Calculated properties

At the DFT-HSE06 level, a free-standing 2D crystal of HfVSe4 (+1% biaxial strain in its plane) shows a highest spin magnetic moment among all atomic sites of 1.580 Bohr magnetons.

According to PBE+U, rutile-type CoF2 (-1.5% biaxial strain in the (001) plane) has a highest spin magnetic moment among all atomic sites of 2.683 Bohr magnetons. Experiment gives unstrained CoF2 (rutile, P42/mnm) an ordered moment of 2.57 μB (powder, for Co, neutron diffraction).

At the DFT (LDA) level, VSnS4 in P3m1, #156 shows a highest spin magnetic moment among all atomic sites of 1.016 Bohr magnetons.

At the DFT-PBE level, Mn2SeTe in P-6m2, #187 shows a highest spin magnetic moment among all atomic sites of 3.887 Bohr magnetons.

At the DFT-PBE level, CaCo4O8 in R-3m shows a highest spin magnetic moment among all atomic sites of 0.435 Bohr magnetons.

According to DFT-r2SCAN, CoCO3 in R-3c (+3% uniaxial strain along [0001], other dimensions held) has a highest spin magnetic moment among all atomic sites of 2.599 Bohr magnetons, an E_strain of 4.054 meV/atom and an axial stress under uniaxial loading (tensile positive) of 4.580 GPa.

According to vdW-DF-cx, NbFeB in P-62m, #189 (remark: doubtful) has a highest spin magnetic moment among all atomic sites of 0.088 Bohr magnetons.

According to PBE+D3(BJ), Mo3ReS7Se in P3m1 (+2% biaxial strain in the (0001) plane) has a highest spin magnetic moment among all atomic sites of 0.432 Bohr magnetons, an E_strain of 7.843 meV/atom and a half-trace of the in-plane stress tensor (compression negative) of 3.883 GPa.

At the DFT-r2SCAN level, Na4CrF7 in F-43m, #216 shows a highest spin magnetic moment among all atomic sites of 2.880 Bohr magnetons.

At the PBE+U level, Mg3MnCr8O16 in Cm, #8 shows a highest spin magnetic moment among all atomic sites of 4.560 Bohr magnetons.

At the DFT-r2SCAN level, rhombohedral FeF3 (+1.5% biaxial strain in the (0001) plane) shows a highest spin magnetic moment among all atomic sites of 4.198 Bohr magnetons. Measurements on unstrained FeF3 (rhombohedral, R-3c) find an ordered moment of 4.45 μB (for Fe, neutron diffraction).

At the DFT-PBE level, Cr3Pd3C in I-42d, #122 shows a highest spin magnetic moment among all atomic sites of 2.510 Bohr magnetons.

At the PBE+U level, Gd5Re2C7 in Cmmm shows a highest spin magnetic moment among all atomic sites of 6.900 Bohr magnetons.

According to DFT-r2SCAN, Li4Nb3Mn3Te2O16 in Cm, #8 (+2.4% uniaxial strain along [010], other dimensions held) (remark: not the ground state) has a highest spin magnetic moment among all atomic sites of 4.109 Bohr magnetons, an E_strain of 4.242 meV/atom and an axial stress under uniaxial loading (tensile positive) of 4.372 GPa.

According to DFT-HSE06, VZrS2Te2 in P-6m2, #187 has a highest spin magnetic moment among all atomic sites of 1.359 Bohr magnetons.

At the SCAN level, Li2CoSnS4 in Fmm2, #42 shows a highest spin magnetic moment among all atomic sites of 2.388 Bohr magnetons.

At the PBE+U level, V2Fe7Pb4O17 in P1 shows a highest spin magnetic moment among all atomic sites of 4.280 Bohr magnetons.

According to DFT-PBEsol, Sb2RuFeO6 in C2/m, #12 (at 5 GPa) (remark: doubtful) has a highest spin magnetic moment among all atomic sites of 3.014 Bohr magnetons.

According to mBJ, BiFe2AlO6 in R3, #146 has a highest spin magnetic moment among all atomic sites of 4.039 Bohr magnetons.

At the DFT-r2SCAN level, MnF2 in P42/mnm, #136 (on the lattice of NiF2) shows a highest spin magnetic moment among all atomic sites of 4.079 Bohr magnetons. Experimentally, unstrained MnF2 (rutile, P42/mnm) has an ordered moment of 5 μB (for Mn).

According to optB86b-vdW, FeCl2 in C2/m, #12 (on the lattice of MnCl2) has a highest spin magnetic moment among all atomic sites of 3.499 Bohr magnetons. When unstrained FeCl2 (rhombohedral, R-3m) is measured, the ordered moment is 4.5 μB (for Fe, neutron diffraction).

According to PBEsol+U, EuCd2Sb2 in P-3m1, #164 (at 6 GPa) has a highest spin magnetic moment among all atomic sites of 6.743 Bohr magnetons.

According to DFT-PBE, a free-standing 2D crystal of CrGeTe3 (+1.2% biaxial strain in its plane) has a highest spin magnetic moment among all atomic sites of 2.989 Bohr magnetons.

At the DFT-PBEsol level, PbFe2O4 in Ama2, #40 (remark: not the ground state) shows a highest spin magnetic moment among all atomic sites of 3.906 Bohr magnetons.